Calculated properties

With revTPSS, we obtain for Hf2Sb2N [P-3m1] a density of 10.33 g/cm³ and a states at Fermi level of 0.43 per eV per atom.
With r2SCAN, we obtain for the (21-30) facet of NiAs-type MgSe a surface energy of 0.67 J/m2.
Calculations on the (511) facet of orthorhombic FeCo$_2$Ni$_2$ [No. 65] with RPBE (remark: on (511), nearest to Ni) yield a barrier to splitting gaseous H2 in RPBE of 0.15 eV.
With an estimate of Ce³⁺'s light (r2SCAN+U ΔSCF and a learned potential's force constants, scaled to measurement), we obtain for monoclinic Li$_2$Ba$_2$SrCaSi$_2$N$_6$ [No. 15] an estimated energy of Ce³⁺'s 5d-4f emission of 0.72 eV.
With r2SCAN, we obtain for trigonal ScMg$_2$ [No. 164] a density of 2.19 g/cm³, an energy above competing phases of 38 meV/atom, a cohesive energy of 2.48 eV/atom and a states at Fermi level of 0.69 per eV per atom.
Calculations on the (331) surface of MnAuSn [F-43m] with r2SCAN yield a surface energy of 1.01 J/m2.
With r2SCAN, we obtain for triclinic Bi$_2$O$_3$ [No. 2] (non-spin-polarized) a volume of 18.0 Å³/atom. Experiment gives Bi2O3 (P-421c) a volume of 16.88 Å³/atom (diffraction).
Calculations on Fe5As2Te2 [C2/m] with r2SCAN yield a largest atomic moment of 2.93 μB, a magnetisation of 0.99 T, a size of the spin polarisation at Fermi level of 11 % and a lead of parallel spins over the best other order of 12 meV per magnetic atom.